Task: estimate the r2SCAN+rVV10 result for a gold atom occupying an indium lattice site (site 2 of 2) in gamma-InSe (#160) (7.14% Au).
Answer: calculated widest gap near the Fermi level 0.336 eV and calculated gap between filled and empty levels 0.218 eV
In the lab, undoped InSe (γ, R3m) shows a band gap of 1.25 eV (single crystal, 298 K, PL peak energy, exfoliated multilayer flake about 20 nm thick, photoluminescence).

Q: What does HSE06 hybrid DFT give for a bromine atom occupying a silicon lattice site in B20 RuSi (1 in 16)?
A: The calculated widest gap near the Fermi level is 0.355 eV and the calculated gap between filled and empty levels is 0.000 eV.
Measurements on undoped RuSi (P213) find a band gap of 0.31 eV (activated resistivity).

Q: What does DFT-LDA give for 21R-SiC (R3m)?
A: The calculated widest gap near the Fermi level is 1.871 eV and the calculated gap between filled and empty levels is 1.871 eV.
When SiC (R3m) is measured, the band gap is 2.86 eV (21R, exciton energy gap, at 4.2 or 6 K).

Task: estimate the optB86b-vdW result for an antimony atom occupying a tellurium lattice site (site 4 of 4) in Pb₄SSnTe₄ (#8) (1 in 12).
Answer: calculated widest gap near the Fermi level 0.513 eV and calculated gap between filled and empty levels 0.000 eV

Task: estimate the HSE06 hybrid DFT result for CsLi2H3O3 (P21/m).
Answer: calculated widest gap near the Fermi level 5.915 eV and calculated gap between filled and empty levels 5.915 eV

Q: What does DFT-LDA give for a neutral indium-site vacancy (site 1 of 2) in In₂PbBr₆ (indium lead bromide) (#146) (36-atom cell)?
A: The calculated widest gap near the Fermi level is 0.540 eV and the calculated gap between filled and empty levels is 0.000 eV.

Task: estimate the B3LYP result for tetragonal BaMoO₄.
Answer: calculated widest gap near the Fermi level 6.051 eV and calculated gap between filled and empty levels 6.051 eV
Measurements on BaMoO4 (I41/a) find an optical gap of 4.3 eV (scheelite, powder, solid-state synthesis at 900 C, crystallite size 154 nm, UV-Vis absorption).

Task: estimate the optPBE-vdW result for an antimony atom occupying a zinc lattice site in BaO₇P₂Zn (#2) (1 in 4) (remark: doubtful).
Answer: calculated widest gap near the Fermi level 2.291 eV